Computed values

Calculations on Co (space group Fm-3m, cubic) with PBE yield an atomic volume of 11 Å^3/atom. Experimentally, it has a volume of 11.13 Å³/atom (291 K, diffraction).
With HSE06@PBE, we obtain for ZnRh2O4 (space group Fd-3m) a computed minimum direct band gap of 2.677 eV. In the lab, ZnRh2O4 (Fd-3m) shows an optical gap of 2.1 eV (absorption onset, p-type).
Calculations on PdPt2NiSi4 (space group Pm, monoclinic) with LDA yield an atomic volume of 14 Å^3/atom.
With PBEsol, we obtain for VTi3Si4 (space group Pm, monoclinic) a computed VBM–CBM gap of 0.0 eV.
With PBEsol, we obtain for Ga2Al2SnO8 (space group C2/m, monoclinic) (+2% biaxial strain parallel to (001)) (remark: doubtful) a hole effective mass mh* harmonically averaged over directions of 2.946 m_0.
With B3LYP, we obtain for Cs4WTeO6 (space group P3, trigonal) a computed VBM–CBM gap of 3.9 eV.
With PBEsol, we obtain for TaCo2Al (space group P4/mmm, tetragonal) (ferromagnetic (100) planes stacked antiferromagnetically) a D(E) averaged from about 0.4 eV below to about 0.4 eV above EF of 0.933 states/eV per atom, a highest spin magnetic moment among all atomic sites of 0.000 μB and an E − E(FM start) of -5.90 meV per Co atom. In the lab, TaCo2Al (Fm-3m) shows an ordered moment of 0.75 μB (for Co).
With HSE03, we obtain for KBiHf2O6 (space group P4/mmm, tetragonal) a computed VBM–CBM gap of 3.2 eV.
With PBEsol, we obtain for WMo3Ir2Pt2 (space group Pmm2, orthorhombic) (under uniaxial strain of +3.6% in the [010] direction) an a of 4.398 Å, a b of 5.667 Å, a c lattice constant of 4.814 Å, a density of 17.25 g cm⁻³, a mean distance to the closest neighbouring atom of 2.725 Å and a minimum distance from Mo to its nearest neighbors of 2.724 Å.
With PBEsol, we obtain for C15 ScNi2 (applied [110]–[001] shear of +1.8%) a D(E) averaged from about 0.2 eV below to about 0.2 eV above EF of 0.715 states/eV per atom, an E_strain of 1.143 meV atom⁻¹ and a shear stress τ of 1.545 GPa.
With MACE-MPA-0 (machine-learned potential), we obtain for Au2CuSn3 (space group P-3m1) an atomic volume of 22 Å^3/atom.
With PBE+D3(BJ), we obtain for Cu2CdSnO4 (space group C2/m, monoclinic) (+2% biaxial strain parallel to (001)) an atomic volume of 15 Å^3/atom.